DFT results

Within DFT (r2SCAN), the (11-20) surface of CdIn4As4Se (space group R3m) (4.3 Å film) is found to have a computed minimum vertical band gap of 1.863 eV.
CdAt2 (space group R-3m) was studied in DFT (LDA), where its computed minimum vertical band gap equals 1.260 eV.
Within DFT (r2SCAN), the (100) Cs<sub>2</sub>CdAsH surface (space group P2<sub>1</sub>/m) (7.2 Å thick layer) is found to have a computed minimum vertical band gap of 1.730 eV.
When bulk BaTa2O6 (tetragonal, P4/mbm) is measured, the band gap is 3.8 eV. Within hybrid DFT (HSE06), the (10-11) BaTa<sub>2</sub>O<sub>6</sub> surface (space group P-31m) (10.7 Å thick layer) is found to have a computed minimum vertical band gap of 6.069 eV.
the (001) CsBH<sub>4</sub> surface (space group F-43m) (7.2 Å thick layer) was studied in HISS, where its computed minimum vertical band gap equals 7.197 eV.
the (11-20) ordered Ba<sub>0.5</sub>Sr<sub>0.5</sub>O surface (space group P-6m2) (7.3 Å thick layer) was studied in DFT-PBEsol, where its computed minimum vertical band gap equals 1.129 eV.
Within hybrid DFT (HSE06), the (110) RbKNaSb surface (space group F-43m) (11.5 Å thick layer) is found to have a computed minimum vertical band gap of 0.800 eV.
The (010) surface of ScAgTe2O8 (space group Cmmm) (10.7 Å film) was studied in hybrid DFT (HSE06), where its computed minimum vertical band gap equals 1.117 eV.
the (100) InAlPAs surface (space group Pmn2<sub>1</sub>) (8.2 Å thick layer) was studied in DFT-PBEsol, where its computed minimum vertical band gap equals 1.346 eV.
the (100) Rb<sub>4</sub>OBr<sub>2</sub> surface (space group I4/mmm) (13.5 Å thick layer) was studied in hybrid DFT (HSE06), where its computed minimum vertical band gap equals 1.601 eV.
As measured, bulk GeS (Pnma) has a smallest direct gap of 1.6 eV (single crystal, room-temperature absorption). A sheet of GeS (space group P63mc) (2 layers) was studied in r2SCAN+rVV10, where its computed minimum vertical band gap equals 2.326 eV.
The (010) surface of InAlBP3 (space group Imm2) (3.7 Å film) was studied in DFT (r2SCAN), where its computed minimum vertical band gap equals 1.194 eV.
Al<sub>2</sub>MoO<sub>6</sub> (space group P4<sub>2</sub>/mnm) was studied in GW (G₀W₀@r2SCAN), where its computed minimum vertical band gap equals 2.396 eV.
The (001) surface of Ca2BiF (space group P21/c) (10.3 Å film) was studied in DFT-PBEsol, where its computed minimum vertical band gap equals 1.541 eV.
The (100) surface of BeHg3Te4 (space group I-42m) (6.3 Å film) was studied in TASK, where its computed minimum vertical band gap equals 1.726 eV.
Na<sub>2</sub>TlAs (space group P2<sub>1</sub>/m) was studied in DFT (LDA) (remark: doubtful: the gap is so narrow that the bands may be crossed or inverted), where its computed minimum vertical band gap equals 0.171 eV.
the (001) Cs<sub>2</sub>CaF<sub>4</sub> surface (space group I4/mmm) (22.1 Å thick layer) was studied in HSEsol, where its computed minimum vertical band gap equals 7.018 eV.
Within HSE06+D3(BJ), a sheet of AlPSe3 (space group R3) (1 layer) is found to have a computed minimum vertical band gap of 1.808 eV and a direction-averaged hole mass m<sub>h</sub> (harmonic mean) of 0.344 m0.
The (11-20) surface of Na2Li2SrP2 (space group R-3m) (11.1 Å film) was studied in hybrid DFT (HSE06), where its computed minimum vertical band gap equals 1.538 eV.
Within DFT (r2SCAN), ordered Rb<sub>0.5</sub>K<sub>0.5</sub>Au (space group Amm2) is found to have a computed minimum vertical band gap of 0.337 eV.
Within DFT (r2SCAN), GaAl2BN4 (space group I-4) is found to have a computed minimum vertical band gap of 3.681 eV.
Within HSE12, the (11-20) surface of Na2Li2CaBi2 (space group R-3m) (12.3 Å film) is found to have a computed minimum vertical band gap of 1.131 eV.
the (010) Ca<sub>2</sub>PF surface (space group Pmmn) (4.2 Å thick layer) was studied in LAK, where its computed minimum vertical band gap equals 0.543 eV.
Within MVS, the (11-20) AlSiCN surface (space group P3m1) (9.3 Å thick layer) is found to have a computed minimum vertical band gap of 3.080 eV.
Within hybrid DFT (HSE06), the (001) surface of Sr2VN3 (space group C2/c) (18.3 Å film) is found to have a computed minimum vertical band gap of 2.677 eV.
The (11-20) surface of KAcSeTe (space group R3m) (7.0 Å film) was studied in hybrid DFT (HSE06), where its computed minimum vertical band gap equals 2.255 eV.
the (100) KAuTe<sub>2</sub> surface (space group P4/mbm) (8.0 Å thick layer) was studied in hybrid DFT (HSE06), where its computed minimum vertical band gap equals 1.862 eV.
The (10-11) surface of Li2CeN2 (space group P-3m1) (8.0 Å film) was studied in hybrid DFT (HSE06), where its computed minimum vertical band gap equals 2.757 eV.
TiP<sub>2</sub>O<sub>6</sub>F<sub>2</sub> (space group P-3) was studied in HSE06+D3, where its computed minimum vertical band gap equals 4.617 eV.
Measurements on bulk In2S3 (β, I41/amd) find a smallest direct gap of 2.03 eV (300 K, optical). A two-dimensional crystal of In<sub>2</sub>S<sub>3</sub> (space group Cmc2<sub>1</sub>) (layer count 2) was studied in r2SCAN+D3(BJ), where its computed minimum vertical band gap equals 2.115 eV.
Within DFT-PBEsol, the (001) Ca<sub>2</sub>WO<sub>5</sub> surface (space group C2) (10.7 Å thick layer) is found to have a computed minimum vertical band gap of 3.633 eV.
The (10-11) surface of SrAg2Te2 (space group P-3m1) (14.2 Å film) was studied in hybrid DFT (HSE06), where its computed minimum vertical band gap equals 1.920 eV.